First-principles data

[r2SCAN+SOC] Sc₆InN₇ (space group I4/mmm, no. 139): cell volume per atom = 11.6 Å^3/atom
[r2SCAN+SOC] WNb₃C₃ (space group R3m, no. 160): density of electronic states g(E) within roughly 0.2 eV on either side of the Fermi level = 0.349 states/eV per atom
[PET-OMat-S (machine-learned potential)] MnFe₂Co₃ (space group P4/mmm, no. 123): formation energy per atom = -0.06 eV/atom
[M06-SX] IrPdO₄ (space group Cmmm, no. 65), +2.25% biaxial strain parallel to (001): magnetization M = 0.18 μB/atom
[HSE06] ZnCd₂C₃N₆ (space group C2/m, no. 12), at p = 16 GPa: theoretical minimum direct energy gap = 4.044 eV
[HSE06] Y₂CoNiB₂N₂ (space group P4̄m2, no. 115): theoretical E_gap = 0.00 eV
[PBEsol] CuO (space group P42/mmc), +4.5% biaxial strain in the (100) plane: cell volume per atom = 11.2 Å^3/atom; vs lab value: unstrained CuO (C2/c): volume 10.13 Å³/atom (diffraction)
[r2SCAN] GaAlAsSb (space group Pmc21), -0.5% biaxial strain in the (100) plane: cell volume per atom = 25.7 Å^3/atom